| Formula | Space group | Case | lab value | Theory | Volume per atom [Å^3/atom] |
|---|---|---|---|---|---|
| Ta10Ge3Si3 | Fmm2 | +2% uniaxial strain along [100] | - | PET-OMat-S (machine-learned potential) | 16.6 |
| Cd$_2$SeS | P$\bar{4}$m2, #115 | - | - | rev-vdW-DF2 | 27.7 |
| Zn$_5$Sn | R32, #155 | at 5 GPa | - | PBE | 17.2 |
| rock-salt tin monosulfide | - | +1% biaxial strain in the (001) plane | unstrained SnS (Fm-3m): volume 24.39 Å³/atom (diffraction) | SevenNet-l3i5 (machine-learned potential) | 25.4 |